Computed values

1. Os3YLu6 in #123: DFT (r2SCAN) maximum phonon frequency ω_max at the Gamma point (no NAC) 159 cm-1, minimum optical vibrational frequency 23 cm-1, vibrational frequency of yttrium moving in phase with its own copies 77 cm-1
2. BiCa4AsI2 in #166: DFT (PBEsol) maximum phonon frequency ω_max at the Gamma point (no NAC) 217 cm-1
3. K3N6Cl in #123: DFT (r2SCAN) maximum phonon frequency ω_max at the Gamma point (no NAC) 2224 cm-1, wavenumber of the most intense Raman band in the 120–400 cm⁻¹ region 130 cm-1, scattering efficiency S of the strongest band at Raman shifts from 120 to 400 cm⁻¹ 1.2 10⁻⁹ per cm and steradian, total Raman efficiency S_tot in the 120–400 cm⁻¹ window without LO lines 1.4 10⁻⁹ per cm and steradian, integrated intensity of the strongest Raman peak between 120 and 400 cm⁻¹ relative to the whole spectrum 0.0 %
4. Ti4CN3 in #166: DFT (r2SCAN) maximum phonon frequency ω_max at the Gamma point (no NAC) 684 cm-1, minimum optical vibrational frequency 165 cm-1, RMS phonon frequency 421 cm-1
5. TaTiH4 in #123: DFT (r2SCAN) maximum phonon frequency ω_max at the Gamma point (no NAC) 1399 cm-1, minimum optical vibrational frequency 177 cm-1, vibrational frequency of hydrogen moving in phase with its own copies 1260 cm-1
6. Cs2SF6 in #164: r2SCAN+rVV10 maximum phonon frequency ω_max at the Gamma point (no NAC) 527 cm-1
7. RaHBr in P-6m2: DFT (r2SCAN) maximum phonon frequency ω_max at the Gamma point (no NAC) 881 cm-1, strongest IR peak wavenumber 881 cm-1, ratio of strongest-line to total infrared intensity (I_max/I_tot) 83 %, integrated molar absorption coefficient of the strongest IR line 3079 km/mol per formula unit, total integrated infrared absorption intensity per unit volume 42.64 km/mol per Å³
8. Li2SrMg3 in P6/mmm: DFT (r2SCAN) maximum phonon frequency ω_max at the Gamma point (no NAC) 350 cm-1, minimum optical vibrational frequency 85 cm-1, vibrational frequency of strontium moving in phase with its own copies 79 cm-1
9. SbOBr in #11: r2SCAN+D4 maximum phonon frequency ω_max at the Gamma point (no NAC) 589 cm-1, frequency ω of the phonon with the highest Raman intensity 180 cm-1, Raman efficiency of the most intense line above 50 cm⁻¹ 10194.7 10⁻⁹ per cm and steradian, total Raman dS/dΩ (non-LO modes with ω > 50 cm⁻¹) 18850.0 10⁻⁹ per cm and steradian, area of the strongest Raman peak normalized to the total area above 50 cm⁻¹ (LO phonons omitted) 54 %
10. LiAgGe2Cl6 in R3: DFT (r2SCAN) maximum phonon frequency ω_max at the Gamma point (no NAC) 315 cm-1, wavenumber of the most intense Raman band in the 120–400 cm⁻¹ region 180 cm-1, scattering efficiency S of the strongest band at Raman shifts from 120 to 400 cm⁻¹ 239.1 10⁻⁹ per cm and steradian, total Raman efficiency S_tot in the 120–400 cm⁻¹ window without LO lines 913.3 10⁻⁹ per cm and steradian, integrated intensity of the strongest Raman peak between 120 and 400 cm⁻¹ relative to the whole spectrum 16 %
11. Li3IrAl2 in P-3m1: DFT (r2SCAN) maximum phonon frequency ω_max at the Gamma point (no NAC) 438 cm-1, minimum optical vibrational frequency 141 cm-1, RMS phonon frequency 303 cm-1
12. AlOBr in #29: r2SCAN+rVV10 maximum phonon frequency ω_max at the Gamma point (no NAC) 758 cm-1, wavenumber of the most intense Raman band in the 120–400 cm⁻¹ region 168 cm-1, scattering efficiency S of the strongest band at Raman shifts from 120 to 400 cm⁻¹ 146.0 10⁻⁹ per cm and steradian, total Raman efficiency S_tot in the 120–400 cm⁻¹ window without LO lines 173.8 10⁻⁹ per cm and steradian, integrated intensity of the strongest Raman peak between 120 and 400 cm⁻¹ relative to the whole spectrum 55 %
13. MoO2Cl2·H2O in Pmn21: r2SCAN+rVV10 maximum phonon frequency ω_max at the Gamma point (no NAC) 3716 cm-1, frequency ω of the phonon with the highest Raman intensity 771 cm-1, Raman efficiency of the most intense line above 50 cm⁻¹ 2589.4 10⁻⁹ per cm and steradian, total Raman dS/dΩ (non-LO modes with ω > 50 cm⁻¹) 5364.2 10⁻⁹ per cm and steradian, area of the strongest Raman peak normalized to the total area above 50 cm⁻¹ (LO phonons omitted) 48 %
14. Al2ScLi6 in #164: DFT (r2SCAN) maximum phonon frequency ω_max at the Gamma point (no NAC) 411 cm-1, minimum optical vibrational frequency 141 cm-1, RMS phonon frequency 288 cm-1
15. gamma-SnF2 in P41212: r2SCAN+rVV10 maximum phonon frequency ω_max at the Gamma point (no NAC) 448 cm-1, wavenumber of the most intense Raman band in the 120–400 cm⁻¹ region 368 cm-1, scattering efficiency S of the strongest band at Raman shifts from 120 to 400 cm⁻¹ 105.0 10⁻⁹ per cm and steradian, total Raman efficiency S_tot in the 120–400 cm⁻¹ window without LO lines 156.6 10⁻⁹ per cm and steradian, integrated intensity of the strongest Raman peak between 120 and 400 cm⁻¹ relative to the whole spectrum 27 %
16. tetragonal scheelite VBiO4: DFT (r2SCAN) maximum phonon frequency ω_max at the Gamma point (no NAC) 825 cm-1, wavenumber of the most intense Raman band in the 700–1400 cm⁻¹ region 825 cm-1, scattering efficiency S of the strongest band at Raman shifts from 700 to 1400 cm⁻¹ 2615.8 10⁻⁹ per cm and steradian, total Raman efficiency S_tot in the 700–1400 cm⁻¹ window without LO lines 3038.1 10⁻⁹ per cm and steradian, integrated intensity of the strongest Raman peak between 700 and 1400 cm⁻¹ relative to the whole spectrum 43 %; vs experimental value: VBiO4 (monoclinic, C2/c): highest zone-centre phonon 825 cm⁻¹ (powder, Raman spectroscopy)
17. KCoC4O4 in R3: r2SCAN+rVV10 maximum phonon frequency ω_max at the Gamma point (no NAC) 2049 cm-1
18. AlSeBr in #14: r2SCAN+rVV10 maximum phonon frequency ω_max at the Gamma point (no NAC) 441 cm-1, wavenumber of the most intense Raman band in the 120–400 cm⁻¹ region 178 cm-1, scattering efficiency S of the strongest band at Raman shifts from 120 to 400 cm⁻¹ 612.5 10⁻⁹ per cm and steradian, total Raman efficiency S_tot in the 120–400 cm⁻¹ window without LO lines 777.3 10⁻⁹ per cm and steradian, integrated intensity of the strongest Raman peak between 120 and 400 cm⁻¹ relative to the whole spectrum 64 %
19. Li2WO6Te in #143: r2SCAN+rVV10 maximum phonon frequency ω_max at the Gamma point (no NAC) 931 cm-1, wavenumber of the most intense Raman band in the 120–400 cm⁻¹ region 365 cm-1, scattering efficiency S of the strongest band at Raman shifts from 120 to 400 cm⁻¹ 509.6 10⁻⁹ per cm and steradian, total Raman efficiency S_tot in the 120–400 cm⁻¹ window without LO lines 2350.8 10⁻⁹ per cm and steradian, integrated intensity of the strongest Raman peak between 120 and 400 cm⁻¹ relative to the whole spectrum 13 %
20. NaSbN2 in #166: DFT (r2SCAN) maximum phonon frequency ω_max at the Gamma point (no NAC) 587 cm-1, frequency ω of the phonon with the highest Raman intensity 587 cm-1, Raman efficiency of the most intense line above 50 cm⁻¹ 792.2 10⁻⁹ per cm and steradian, total Raman dS/dΩ (non-LO modes with ω > 50 cm⁻¹) 808.3 10⁻⁹ per cm and steradian, area of the strongest Raman peak normalized to the total area above 50 cm⁻¹ (LO phonons omitted) 98 %
21. RhLiCs2Cl6 in #164: r2SCAN+rVV10 maximum phonon frequency ω_max at the Gamma point (no NAC) 355 cm-1, frequency ω of the phonon with the highest Raman intensity 305 cm-1, Raman efficiency of the most intense line above 50 cm⁻¹ 274.5 10⁻⁹ per cm and steradian, total Raman dS/dΩ (non-LO modes with ω > 50 cm⁻¹) 821.8 10⁻⁹ per cm and steradian, area of the strongest Raman peak normalized to the total area above 50 cm⁻¹ (LO phonons omitted) 33 %
22. TlSbF6 in #148: r2SCAN+rVV10 maximum phonon frequency ω_max at the Gamma point (no NAC) 631 cm-1, scattering efficiency S of the strongest band at Raman shifts from 120 to 400 cm⁻¹ 26.3 10⁻⁹ per cm and steradian, total Raman efficiency S_tot in the 120–400 cm⁻¹ window without LO lines 48.9 10⁻⁹ per cm and steradian, integrated intensity of the strongest Raman peak between 120 and 400 cm⁻¹ relative to the whole spectrum 10 %
23. Al4Y3C5 in #194: DFT (r2SCAN) maximum phonon frequency ω_max at the Gamma point (no NAC) 601 cm-1, minimum optical vibrational frequency 52 cm-1, RMS phonon frequency 387 cm-1
24. Ni2YbB2C in #139: DFT (r2SCAN) maximum phonon frequency ω_max at the Gamma point (no NAC) 1292 cm-1, minimum optical vibrational frequency 117 cm-1, RMS phonon frequency 478 cm-1